Within r²SCANh, Ag16Cd8ZrSi7S32 (Cm) is found to have a mean atomic volume of 22.5 Å³ per atom.
La3Pd4Zn4 (Immm) was studied in r2SCAN, where its mean atomic volume equals 20.5 Å³ per atom.
Within r2SCAN, YCo4B (P6/mmm) is found to have a mean atomic volume of 12.3 Å³ per atom. When it is measured, the volume is 12.54 Å³/atom (diffraction).
Within r2SCAN, Ag2CuSbTe4 (I-4) is found to have a mean atomic volume of 31.3 Å³ per atom.
Sc2SnTe4 (C2/m) was studied in r²SCAN+rVV10, where its mean atomic volume equals 31.8 Å³ per atom.
Cu2MgSiSe4 (Pmn21) was studied in r²SCANh, where its mean atomic volume equals 22.0 Å³ per atom. Experiment gives it a volume of 21.98 Å³/atom (293 K, diffraction).
Within HSE06+D3, Bi3AsTe6 (R3m) is found to have a mean atomic volume of 30.6 Å³ per atom.
Within r2SCAN, CuBS2 (I-42d) is found to have a mean atomic volume of 14.1 Å³ per atom.
Pd15WSe32 (P-1) was studied in r2SCAN, where its mean atomic volume equals 20.8 Å³ per atom.
Within r2SCAN, Mn2NF (Cm) is found to have a mean atomic volume of 12.3 Å³ per atom.
Ba16Cu15GaO24 (Cm) was studied in r2SCAN, where its mean atomic volume equals 21.1 Å³ per atom.
ZrTiNi2 (Amm2) was studied in r2SCAN, where its mean atomic volume equals 15.1 Å³ per atom.